Computed values

compound  space group  system  lab value  method  remark  magnetic moment [μB per atom]
Pd2Ni3  C2/m  (100) surface, 11.2 Å film  -  r2SCAN  -  0.63
(111)-oriented Co₃Fe surface  No. 221  thickness t = 4.0 Å  -  PBE  -  1.90
(110)-oriented α′-FeCo surface  -  thickness t = 7.9 Å  -  PBEsol  -  2.23
full-Heusler VMn₂Al  -  -  saturation moment per atom = 0.455 μB (L2_1)  PBEsol  doubtful  0.49
VCrP₂Se₈  No. 5  -  -  r2SCAN+rVV10  -  0.42
VO₂  -  (100)-cut slab, around 9 Å in thickness  -  PBE  -  0.33
MnNiAl2  P4/mmm  (110) surface, 5.9 Å film  -  r2SCAN  -  0.93
Co  -  (110)-cut slab, around 8 angstroms thick, outermost cobalt swapped out for copper  -  PBE  -  1.08
1T-CrTe2  P-3m1  sheet, 1 layer  -  r2SCAN+rVV10  -  0.84
half-Heusler MnNiAs  -  -  -  PBE  -  1.33
Hf₂VS₆  No. 12  -  -  PBE+D3(BJ)  -  0.11
MnFeGe2  P21  (100) surface, 13.9 Å film  -  PBEsol  -  0.89
Zr2Ti2VN5  Imm2  -  -  r2SCAN  -  0.16
(0001)-oriented Ni₂O₃ surface  No. 167  thickness t = 4.4 Å  -  PBE  -  0.40
alpha-Sr2VO4  I4/mmm  (001) surface, 12.6 Å film  -  AM05  -  0.11
(001)-oriented LaMnSi₂ surface  No. 63  thickness t = 6.0 Å  -  PBEsol  -  0.61
MnCoAl₂  -  (110)-cut slab, around 8 angstroms thick, outermost aluminum swapped out for indium  -  r2SCAN  -  0.85
Al2O3  -  (0001) film, about 9 Å thick, with V for the outermost Al  -  PBEsol  -  0.20
(112̄0)-oriented KTiSe₂ surface  No. 160  thickness t = 7.5 Å  -  PBEsol  -  0.24
SbVSe₄  -  2D sheet  -  WC  -  0.09
α-NaFeO₂  No. 166  -  saturation moment per atom = 1.25 μB (in a saturating field, pulsed-field magnetization to 25 T)  PBE  not the ground state  1.24
CsNiCl3  P63/mmc  -  -  rVV10+U  -  0.40
(100)-oriented VCrPt₄ surface  No. 12  thickness t = 16.8 Å  -  PBE  not the ground state  0.38
LiZn₂Mn₃O₈  No. 160  -  -  PBE  -  0.57
(101̄0)-oriented HfMnGe surface  No. 189  thickness t = 22.6 Å  -  r2SCAN  -  0.91
CrPd3Co2O6  C2/m  (010) surface, 12.8 Å film  -  r2SCAN  -  0.36
(100)-oriented Cu2Sb-type MnAlGe surface  No. 129  thickness t = 9.6 Å  -  LDA  -  0.72
K₄MnZnTe₄  No. 23  -  -  BLYP  -  0.50
CsCl-type FeAl  -  -  -  PBEsol  -  0.34
(110)-oriented TiMnGa₂ surface  No. 47  thickness t = 8.8 Å  -  LDA  -  0.53
RuAg₂  No. 225  -  -  PBEsol  -  0.63
Hf2VSe6  -  sheet  -  PBEsol  -  0.13